BaIrPtO6 (P312), (11-20) surface, 7.9 Å film | PBEsol | maximum site-projected spin moment: 0.569 μB
ZnVO3 (Cmcm) | HSE06 | maximum site-projected spin moment: 0.716 μB
KFeTi2O6 (C2/c) | PBEsol (remark: not the ground state) | maximum site-projected spin moment: 3.581 μB
Ca3ZnMnO6 (R-3c) | GAM (remark: not the ground state) | maximum site-projected spin moment: 2.960 μB; vs observed: ordered moment = 2.36 μB (for Mn, at 5 K, by neutron diffraction, on a powder)